When LuFeO3 (Pnma) is measured, the volume is 10.94 Å³/atom (diffraction). DFT (LDA) predicts that o-LuFeO3 (compare: mixture) has a volume V calculated within the local density approximation (LDA) of 9.54 Å³ per atom, an E_form calculated within the LDA of -2.693 eV per atom and a largest atomic magnetic moment in the local density approximation of 0.91 μB.
DFT (LDA) predicts that Hf2Zr3N6 [C2/m] (compare: mixture) has a volume V calculated within the local density approximation (LDA) of 12.18 Å³ per atom and an E_form calculated within the LDA of -1.984 eV per atom.
DFT (LDA) gives RbBiO3 [P3] (compare: structure) a volume V calculated within the local density approximation (LDA) of 17.83 Å³ per atom and an E_form calculated within the LDA of -1.386 eV per atom.
DFT (LDA) predicts that K2PtCl6-type K2SiH6 (compare: mixture) has a volume V calculated within the local density approximation (LDA) of 11.62 Å³ per atom and an E_form calculated within the LDA of -0.314 eV per atom.
Experimentally, BiTe (P-3m1) has a volume of 33.89 Å³/atom (diffraction) and a formation enthalpy of -34 kJ/mol (298 K, EMF of concentration cells). DFT (LDA) gives BiTe [P-3m1] (compare: elements) a volume V calculated within the local density approximation (LDA) of 32.76 Å³ per atom and an E_form calculated within the LDA of -0.181 eV per atom.
DFT (LDA) gives BaSr2As2 [P-3m1] (compare: mixture) a volume V calculated within the local density approximation (LDA) of 33.52 Å³ per atom and an E_form calculated within the LDA of -1.148 eV per atom.
DFT (LDA) predicts that NaFePd2O6 [C2/m] (compare: mixture) has a volume V calculated within the local density approximation (LDA) of 11.58 Å³ per atom, an E_form calculated within the LDA of -1.084 eV per atom and a largest atomic magnetic moment in the local density approximation of 1.07 μB.
DFT (LDA) gives BaCo12B6 [R-3m] (compare: mixture) a volume V calculated within the local density approximation (LDA) of 9.66 Å³ per atom, an E_form calculated within the LDA of -0.324 eV per atom and a largest atomic magnetic moment in the local density approximation of 0.69 μB.
DFT (LDA) predicts that Co7Ge [Im-3m] (compare: mixture) has a volume V calculated within the local density approximation (LDA) of 10.44 Å³ per atom, an E_form calculated within the LDA of 0.045 eV per atom and a largest atomic magnetic moment in the local density approximation of 1.60 μB.
DFT (LDA) gives YPt2Al [P6_3/mmc] (compare: mixture) a volume V calculated within the local density approximation (LDA) of 17.81 Å³ per atom and an E_form calculated within the LDA of -1.201 eV per atom.
DFT (LDA) predicts that MnNiSn [F-43m] (compare: mixture) has a volume V calculated within the local density approximation (LDA) of 15.44 Å³ per atom, an E_form calculated within the LDA of 0.048 eV per atom and a largest atomic magnetic moment in the local density approximation of 2.90 μB.
DFT (LDA) gives NaLiBe2N2 [Aea2] (compare: mixture) a volume V calculated within the local density approximation (LDA) of 10.33 Å³ per atom and an E_form calculated within the LDA of -0.920 eV per atom.
Experimentally, CrO2F2 (P21/c) has a volume of 12.49 Å³/atom (153 K, diffraction). DFT (LDA) predicts that CrO2F2 [Fdd2] (compare: mixture) has a volume V calculated within the local density approximation (LDA) of 14.68 Å³ per atom and an E_form calculated within the LDA of -2.069 eV per atom.
In experiments on KO3 (I4/mcm), the volume is 16.64 Å³/atom (253 K, diffraction) and the formation enthalpy is -261 kJ/mol, or -0.676 eV/atom (tetragonal). DFT (LDA) gives KO3 [I4/mcm] (compare: mixture) a volume V calculated within the local density approximation (LDA) of 14.74 Å³ per atom, an E_form calculated within the LDA of -0.880 eV per atom and a largest atomic magnetic moment in the local density approximation of 0.26 μB.
In the lab, CdIn2Te4 (I-4) shows a volume of 34.10 Å³/atom (diffraction). DFT (LDA) predicts that defect chalcopyrite CdIn2Te4 [I-4] (compare: elements) has a volume V calculated within the local density approximation (LDA) of 33.19 Å³ per atom and an E_form calculated within the LDA of -0.312 eV per atom.
Experimentally, NiSi (Pnma) has a volume of 12.09 Å³/atom (diffraction) and a formation enthalpy of -86.3 kJ/mol. DFT (LDA) predicts that MnP-type NiSi [Pnma] (compare: elements) has a volume V calculated within the local density approximation (LDA) of 11.51 Å³ per atom and an E_form calculated within the LDA of -0.612 eV per atom.
DFT (LDA) gives Ca2Be2ZrN4 [P2_1/c] (compare: mixture) a volume V calculated within the local density approximation (LDA) of 11.04 Å³ per atom and an E_form calculated within the LDA of -1.552 eV per atom.
When LiF (Fm-3m) is measured, the volume is 8.17 Å³/atom (diffraction). When LiF (cubic, Fm-3m) is measured, the formation enthalpy is -612.1 kJ/mol (298 K). DFT (LDA) gives LiF [P4_2/mnm] (compare: structure) a volume V calculated within the local density approximation (LDA) of 9.68 Å³ per atom and an E_form calculated within the LDA of -3.120 eV per atom.
DFT (LDA) gives full-Heusler LiPd2Si (compare: mixture) a volume V calculated within the local density approximation (LDA) of 12.32 Å³ per atom and an E_form calculated within the LDA of -0.769 eV per atom.
DFT (LDA) predicts that TlBCl4 [P-1] (compare: structure) has a volume V calculated within the local density approximation (LDA) of 24.39 Å³ per atom and an E_form calculated within the LDA of -1.056 eV per atom.
Experimentally, MgNi2Sb (Fm-3m) has a volume of 13.84 Å³/atom (diffraction). DFT (LDA) predicts that Heusler MgNi2Sb (compare: mixture) has a volume V calculated within the local density approximation (LDA) of 13.67 Å³ per atom and an E_form calculated within the LDA of -0.273 eV per atom.